Simulation summary

According to MACE-MPA-0 (machine-learned potential), ordered Hf0.5Ti0.5Se2 in I-4m2 (remark: without LO-TO splitting) has a highest Γ-point phonon frequency of 150 cm⁻¹.
At the PET-OMat-S (machine-learned potential) level, a sheet of GeBi2S2Te2 (+1.6% uniaxial strain in its plane, at right angles to a shortest lattice vector) (remark: without LO-TO splitting) shows a highest Γ-point phonon frequency of 219 cm⁻¹.
According to PBEsol, Zn2C in Fm-3m (remark: without LO-TO splitting) has a highest Γ-point phonon frequency of 272 cm⁻¹.
At the PET-OMat-S (machine-learned potential) level, In2Ni3Sn2 in C2/m (remark: doubtful: it relaxed to a cell whose proportions differ from the given one's by over 8%; without LO-TO splitting) shows a highest Γ-point phonon frequency of 206 cm⁻¹.
According to PET-OMAD-S (machine-learned potential), Pb2Zn2Se3Te in Pm (remark: without LO-TO splitting) has a highest Γ-point phonon frequency of 209 cm⁻¹.
According to PET-OMat-S (machine-learned potential), TaWAs2 in Pmm2 ((100) in-plane biaxial strain of -3.6%) (remark: without LO-TO splitting) has a highest Γ-point phonon frequency of 279 cm⁻¹.
According to PET-MAD-S 1.6 (machine-learned potential), Ca2AsF in P-3m1 (remark: without LO-TO splitting) has a highest Γ-point phonon frequency of 254 cm⁻¹.
According to PBEsol, PbSiC2 in P-4m2 (remark: without LO-TO splitting) has a highest Γ-point phonon frequency of 677 cm⁻¹.
According to PET-OMAD-S (machine-learned potential), In6P5As in Cm (remark: without LO-TO splitting) has a highest Γ-point phonon frequency of 329 cm⁻¹.
At the spline MEAM (force field) level, R8 Si (remark: doubtful: this method may have relaxed the cell to another structure than the given one; without LO-TO splitting) shows a highest Γ-point phonon frequency of 575 cm⁻¹. In experiments on Si (diamond cubic, Fd-3m), the highest zone-centre phonon is 520.4 cm⁻¹ (Raman spectroscopy).
At the PBE level, Cu3Co in Fm-3m (remark: not the ground state; without LO-TO splitting) shows a highest Γ-point phonon frequency of 238 cm⁻¹.
At the PET-MAD-S 1.6 (machine-learned potential) level, TiNiSi in F-43m ((110) in-plane biaxial strain of -3.6%) (remark: without LO-TO splitting) shows a highest Γ-point phonon frequency of 411 cm⁻¹.
According to PET-OMat-S (machine-learned potential), ordered Hf0.4Zr0.6N in C2/m (remark: without LO-TO splitting) has a highest Γ-point phonon frequency of 502 cm⁻¹.
According to GFN1-xTB (tight binding), SnGe4Si in P3m1 (remark: without LO-TO splitting) has a highest Γ-point phonon frequency of 346 cm⁻¹.
At the PBEsol level, ReGe2 in I4/mmm (remark: without LO-TO splitting) shows a highest Γ-point phonon frequency of 258 cm⁻¹.
According to r2SCAN, In3SbP2 in I-4m2 (remark: without LO-TO splitting) has a highest Γ-point phonon frequency of 304 cm⁻¹. As measured, In3SbP2 (alloy, F-43m) has a highest zone-centre phonon of 295 cm⁻¹ (film, room-temperature Raman scattering).
According to MACE-MPA-0 (machine-learned potential), cubic ReO3 in Pm-3m (ε = +2% along [001], all other strain components zero) (remark: without LO-TO splitting) has a highest Γ-point phonon frequency of 683 cm⁻¹.
According to MACE-MPA-0 (machine-learned potential), Zn2Al5 in C2/m (remark: without LO-TO splitting) has a highest Γ-point phonon frequency of 266 cm⁻¹.
According to MACE-MPA-0 (machine-learned potential), CoPdPAs in Pmm2 (remark: doubtful: it relaxed to a cell whose proportions differ from the given one's by over 8%; without LO-TO splitting) has a highest Γ-point phonon frequency of 285 cm⁻¹.
At the PBE level, LiCl in P6_3mc (remark: without LO-TO splitting) shows a highest Γ-point phonon frequency of 363 cm⁻¹. In experiments on LiCl (Fm-3m), the highest zone-centre phonon is 201 cm⁻¹ (film, far-infrared transmission).
According to PET-OMat-S (machine-learned potential), Hf2CoRu3Si4 in C222 (remark: without LO-TO splitting) has a highest Γ-point phonon frequency of 503 cm⁻¹.
According to optB88-vdW, TiSSe in P3m1 (on the lattice of ZrSSe) (remark: without LO-TO splitting) has a highest Γ-point phonon frequency of 284 cm⁻¹.
At the rigid-ion Morse (force field) level, tetragonal GeO2 (shear strain of +4.5% between the [100] and [001] directions) (remark: without LO-TO splitting) shows a highest Γ-point phonon frequency of 978 cm⁻¹. In the lab, unstrained GeO2 (rutile-type, P42/mnm) shows a highest zone-centre phonon of 873 cm⁻¹ (300 K, micro-Raman spectroscopy).
At the PET-OMat-S (machine-learned potential) level, Fe2CoPt in Pmmm (remark: without LO-TO splitting) shows a highest Γ-point phonon frequency of 232 cm⁻¹.